Within DFT-r2SCAN, Zr3Ni2PdAl3 (P-62m) is found to have a volume of 17 Å³/atom.
Within r²SCANh, Y3CuSiS7 (P63) is found to have a volume of 20 Å³/atom.
Within DFT-HSE06, the potassium sodium platinum hydride KNaPtH4 (Pmmm) is found to have a volume of 15 Å³/atom.
the sodium palladium arsenide Na2PdAs2 (P21/c) was studied in DFT-r2SCAN, where its volume equals 20 Å³/atom.
the thallium copper cobalt chloride Tl2CuCoCl6 (Cmc21) was studied in r²SCAN+U, where its volume equals 24 Å³/atom.
Zr3TaC2N2 (R-3m) was studied in DFT-r2SCAN, where its volume equals 12 Å³/atom.
Experiment gives LiSbO3 (Pnna) a volume of 10.78 Å³/atom (diffraction). Within DFT-PBE, lithium antimonate (LiSbO3) (R-3) is found to have a volume of 12 Å³/atom.
Measurements on GeF2 (P212121) find a volume of 16.73 Å³/atom (diffraction). germanium difluoride (GeF2) (I-4) was studied in r²SCAN+rVV10, where its volume equals 16 Å³/atom.
the potassium calcium arsenide KCaAs (P-6m2) was studied in HSEsol, where its volume equals 36 Å³/atom.
Experiment gives NaNbO2 (P63/mmc) a volume of 11.01 Å³/atom (diffraction). the sodium niobium oxide NaNbO2 (P63/mmc) was studied in DFT-r2SCAN, where its volume equals 11 Å³/atom.
Within DFT-r2SCAN, zinc peroxide (ZnO2) (Pa-3) is found to have a volume of 10 Å³/atom.
the barium ruthenium hydride BaRuH8 (I-4m2) was studied in DFT-r2SCAN, where its volume equals 10 Å³/atom.